Q: What does PBEsol0 give for an Au-for-Cu substitution in stannite copper cadmium germanium selenide (I-42m, no. 121) (12.5% Au doping) (remark: doubtful: differences from other cells or methods may come from unequal k-meshes, smearings or other settings)?
A: The calculated maximum gap around the Fermi energy is 1.171 eV and the calculated ε(lowest unoccupied) − ε(highest occupied) is 1.171 eV.
Experimentally, undoped Cu2CdGeSe4 (tetragonal stannite, I-42m) has a band gap of 1.2 eV (single crystal, 300 K, optical absorption).